formula, space group, system, experiment, method, remark, result
L10 PtFe, -, +1% uniaxial strain along [100], "PtFe (P4/mmm): ordered moment 2.8 μB (for Fe, by neutron diffraction, on a bulk sample)", DFT-r2SCAN, -, density of states within about 0.2 eV of the Fermi energy 0.629 states/eV per atom; average Fermi velocity 5.247 10⁵ m/s; DOS spin polarization near E_F -57.70 %; largest local spin magnetic moment μ_spin 3.305 μB; strain energy 1.420 meV per atom; stress along the uniaxial loading direction (positive for tension) 2.978 GPa
Nb2C, P-3m1, -3.6% uniaxial strain along [0001], -, DFT-r2SCAN, -, density of states within about 0.2 eV of the Fermi energy 0.424 states/eV per atom; average Fermi velocity 3.371 10⁵ m/s; strain energy 24.43 meV per atom; stress along the uniaxial loading direction (positive for tension) -15.08 GPa
1T-TiS2, P-3m1, +2% uniaxial strain along [11-20], -, rVV10, -, density of states within about 0.2 eV of the Fermi energy 0.145 states/eV per atom; strain energy 2.923 meV per atom; stress along the uniaxial loading direction (positive for tension) 2.437 GPa
BaTeSe2, P4mm, -1% biaxial strain in the (001) plane, -, LAK, "doubtful: the k-points may have missed a band edge, or a crossing of bands", density of states within about 0.2 eV of the Fermi energy 0.009 states/eV per atom
Ti2BC, Amm2, -, -, r²SCAN+SOC, -, density of states within about 0.2 eV of the Fermi energy 0.348 states/eV per atom; average Fermi velocity 4.517 10⁵ m/s
MgY2Cu, P4/mmm, on the lattice of MgY2Ag, -, DFT-HSE06, -, density of states within about 0.2 eV of the Fermi energy 0.744 states/eV per atom; average Fermi velocity 4.032 10⁵ m/s
CuSr2O3, Immm, +1.2% biaxial strain in the (001) plane, -, DFT-r2SCAN, -, density of states within about 0.2 eV of the Fermi energy 0.113 states/eV per atom; strain energy 2.414 meV per atom; average in-plane stress (tensile positive) 2.171 GPa
Hf2Si, P63/mmc, -, -, rSCAN, -, density of states within about 0.2 eV of the Fermi energy 0.360 states/eV per atom
Al2Hg2Sr, I4/mmm, -, -, PBEsol+D3(BJ), -, density of states within about 0.2 eV of the Fermi energy 0.349 states/eV per atom
Mg3SnS4, P4/mmm, -, -, r²SCAN-L, -, density of states within about 0.2 eV of the Fermi energy 0.019 states/eV per atom
PdV5, Cmmm, -, -, WC, -, density of states within about 0.2 eV of the Fermi energy 0.924 states/eV per atom
B3AlP3As, Amm2, at 1.5 GPa, -, WC, -, density of states within about 0.2 eV of the Fermi energy 0.064 states/eV per atom